Computed values

G0W0+BSE predicts that cassiterite (SnO₂) has an index of refraction at 589 nm (excitons included) of 2.051. Experimentally, SnO2 (P42/mnm) has a refractive index of 1.997 (at 589 nm).
HSE06+BSE gives BaCa₂MgSn₂O₈ in P-3 an index of refraction at 589 nm (excitons included) of 2.037.
HSE06+BSE gives Sr₂SiO₄ in Fddd an index of refraction at 589 nm (excitons included) of 1.804. When Sr2SiO4 (P21/c) is measured, the refractive index is 1.756 (at 589 nm, greatest principal value, immersion).
HSE06+BSE gives Ba₂GeO₄ in Ama2 an index of refraction at 589 nm (excitons included) of 1.893. When Ba2GeO4 (orthorhombic, Pnma) is measured, the refractive index is 1.87 (at 589 nm, greatest principal value).
HSE06+BSE gives SrMg₅O₆ in C2/m an index of refraction at 589 nm (excitons included) of 1.929.
HSE06+BSE predicts that AlN in F-43m has an index of refraction at 589 nm (excitons included) of 2.209. Measurements on AlN (P63mc) find a refractive index of 2.2.
HSE06+BSE predicts that Al₂GeO₅ in Cmcm has an index of refraction at 589 nm (excitons included) of 1.841.
HSE06+BSE predicts that NaHCl₂ in Pnnm has an index of refraction at 589 nm (excitons included) of 1.766.
G0W0+BSE predicts that Mg₂Ge₃O₈ in C2/m has an index of refraction at 589 nm (excitons included) of 1.810.